DFT results

crystal	symmetry	case	method	remark	result	measured
orthorhombic zinc silicon nitride	-	ruthenium-for-zinc substitution (Ru_Zn), doped with 12.5% ruthenium	BEEF-vdW	doubtful	calculated widest gap near the Fermi level 0.803 eV	-
trigonal Sn₃ZrS₅Se₃	P3m1	-	DD-r²SCANH	-	calculated widest gap near the Fermi level 1.792 eV; calculated gap between filled and empty levels 1.792 eV	-
Zr₃Se₄Te₂	-	sheet	HSE06	-	calculated widest gap near the Fermi level 0.503 eV; calculated gap between filled and empty levels 0.503 eV	-
tetragonal NiCa₂N₂	I4/mmm	-	r²SCANh	-	calculated widest gap near the Fermi level 2.040 eV; calculated gap between filled and empty levels 2.040 eV; largest spin moment on one atom 1.240 μB	-
pyrite-type MgSe₂	-	iodine-for-selenium substitution (I_Se), 1/16 substitution	rSCAN	-	calculated widest gap near the Fermi level 0.797 eV; calculated gap between filled and empty levels 0.797 eV	-
Sc2InAl3N6	P-3m1	-	B1WC	-	calculated widest gap near the Fermi level 2.320 eV; calculated gap between filled and empty levels 2.320 eV	-
cobalt yellow (CoK₃N₆O₁₂)	-	neutral missing nitrogen atom (V_N), 44-site supercell	PBEsol	-	calculated widest gap near the Fermi level 1.013 eV; calculated gap between filled and empty levels 1.013 eV	-
monoclinic Ge₃Si₁₁	Cm	-	TASK	-	calculated widest gap near the Fermi level 1.021 eV; calculated gap between filled and empty levels 1.021 eV	-
trigonal AlInB₄N₆	P3m1	gallium-for-indium substitution (Ga_In), 1/4 substitution	PBEsol	-	calculated widest gap near the Fermi level 0.678 eV; calculated gap between filled and empty levels 0.678 eV	-
trigonal ZnO (zinc(II) oxide)	P3m1	silver-for-zinc substitution (Ag_Zn) (site 6 of 6), doped with 16.7% silver	r²SCAN	-	calculated widest gap near the Fermi level 0.269 eV; calculated gap between filled and empty levels 0.000 eV	undoped ZnO (wurtzite, P63mc): band gap = 3.44 eV (low temperature)
monoclinic ordered In₀.₅Ga₀.₅N	Pm	zinc-for-indium substitution (Zn_In) (site 2 of 3), 1/6 substitution	HSE06	-	calculated widest gap near the Fermi level 1.351 eV; calculated gap between filled and empty levels 0.000 eV	In0.5Ga0.5N (alloy, wurtzite, P63mc): band gap = 1.75 eV (film, 295 K, optical absorption)
ilmenite nickel(II) titanate	R3̄	lutetium-for-titanium substitution (Lu_Ti), 1/8 substitution	MN15	not the ground state	calculated widest gap near the Fermi level 3.283 eV; calculated gap between filled and empty levels 0.000 eV; net spin moment of the cell 15 μB; largest spin moment on one atom 1.669 μB	-
InGa3Te3S	P3m1	neutral Ga vacancy (site 2 of 3), 32-atom cell	HSE06+D3(BJ)	-	calculated widest gap near the Fermi level 0.502 eV; calculated gap between filled and empty levels 0.000 eV	-
orthorhombic ZnSn₂O₃	Pmmn	neutral missing oxygen atom (V_O) (next to 3 Sn and 1 Zn), 24-site supercell	DD-r²SCANH	-	calculated widest gap near the Fermi level 1.096 eV; calculated gap between filled and empty levels 1.096 eV	-
orthorhombic AlBN₂	C222	oxygen-for-nitrogen substitution (O_N) (next to 4 B), biaxial ε_∥ = +3% in (110) ({100} in cubic indices), 1/16 substitution	HSE06	-	calculated widest gap near the Fermi level 3.359 eV; calculated gap between filled and empty levels 0.000 eV	-
orthorhombic Ga₂Ca₂O₅	Ima2	cobalt-for-gallium substitution (Co_Ga) (4-fold site), doped with 25% cobalt	HSE06	doubtful	calculated widest gap near the Fermi level 3.248 eV; calculated gap between filled and empty levels 3.248 eV	-
tetragonal strontium molybdate	-	-	RS-DDH	-	calculated widest gap near the Fermi level 6.553 eV; calculated gap between filled and empty levels 6.553 eV	-
rutile titania	-	-	HISS	-	calculated widest gap near the Fermi level 4.100 eV; calculated gap between filled and empty levels 4.100 eV	band gap = 3.05 eV (rutile, 298 K)
orthorhombic K₃FrCl₄	Cmmm	radium-for-potassium substitution (Ra_K) (site 1 of 2), 1/12 substitution	TASK	-	calculated widest gap near the Fermi level 7.772 eV; calculated gap between filled and empty levels 0.000 eV	-
trigonal InPbCsCl₆	P312	gold-for-lead substitution (Au_Pb), 1/6 substitution	PBE0	doubtful	calculated widest gap near the Fermi level 2.641 eV	-
perovskite calcium titanium oxide	Pnma	tantalum-for-titanium substitution (Ta_Ti), 1/8 substitution	r²SCAN	-	calculated widest gap near the Fermi level 2.959 eV; calculated gap between filled and empty levels 0.000 eV	undoped CaTiO3 (Pnma): band gap = 3.4 eV (single crystal)
cubic PbCl₂ (lead(II) chloride)	Fm3̄m	neutral native lead interstitial (Pbᵢ), 24-site supercell	r²SCAN+rVV10	-	calculated widest gap near the Fermi level 1.703 eV; calculated gap between filled and empty levels 0.957 eV	undoped PbCl2 (orthorhombic, Pnma): band gap = 4.88 eV (298 K)
orthorhombic Pd₃Na₂O₄	Immm	copper-for-palladium substitution (Cu_Pd) (site 2 of 2), 1/12 substitution	HSE06	doubtful: a hybrid seldom loses a moment, so this one has probably kept a false state from its start	calculated widest gap near the Fermi level 1.371 eV; calculated gap between filled and empty levels 0.000 eV; net spin moment of the cell 0.000 μB; largest spin moment on one atom 0.000 μB	-
HfSnPt2S8	Cm	Al substituting for Sn, 1 in 4	PBEsol	-	calculated widest gap near the Fermi level 0.662 eV; calculated gap between filled and empty levels 0.000 eV	-
InGaB2As4	P1	neutral Ga vacancy, 32-atom cell	HSE06	-	calculated widest gap near the Fermi level 0.731 eV; calculated gap between filled and empty levels 0.000 eV	-
CaC2-type barium peroxide	-	scandium-for-barium substitution (Sc_Ba), doped with 5% scandium	r²SCAN0	-	calculated widest gap near the Fermi level 4.284 eV; calculated gap between filled and empty levels 4.284 eV; net spin moment of the cell 1 μB; largest spin moment on one atom 0.749 μB	-
monoclinic CdMg₂O₃	Cc	neutral missing oxygen atom (V_O) (site 1 of 3), 36-site supercell	HSE06	-	calculated widest gap near the Fermi level 2.530 eV; calculated gap between filled and empty levels 2.530 eV	-
tetragonal CdTlF₂Cl	P4mm	bromine-for-chlorine substitution (Br_Cl), doped with 16.7% bromine	DD-RSH-CAM	-	calculated widest gap near the Fermi level 4.889 eV; calculated gap between filled and empty levels 4.889 eV	-
Te4O9	R-3, #148	Au dopant on a Te site (6-fold site), 1-in-8 replacement	rev-vdW-DF2	-	calculated widest gap near the Fermi level 1.415 eV; calculated gap between filled and empty levels 0.000 eV	-
tetragonal strontium hafnate	-	bismuth-for-hafnium substitution (Bi_Hf), 1/8 substitution	HSE06	-	calculated widest gap near the Fermi level 2.423 eV; calculated gap between filled and empty levels 0.000 eV	undoped SrHfO3 (cubic perovskite, Pm-3m): band gap = 6.1 eV
rhombohedral TaLaBa₂O₆	R3̄	hafnium-for-barium substitution (Hf_Ba), doped with 12.5% hafnium	GW (G0W0@r²SCAN)	-	calculated widest gap near the Fermi level 3.552 eV; calculated gap between filled and empty levels 1.463 eV	-
orthorhombic Hf₂PbSrO₆	Amm2	tin-for-lead substitution (Sn_Pb), 1/4 substitution	PBEsol	-	calculated widest gap near the Fermi level 3.129 eV; calculated gap between filled and empty levels 3.129 eV	-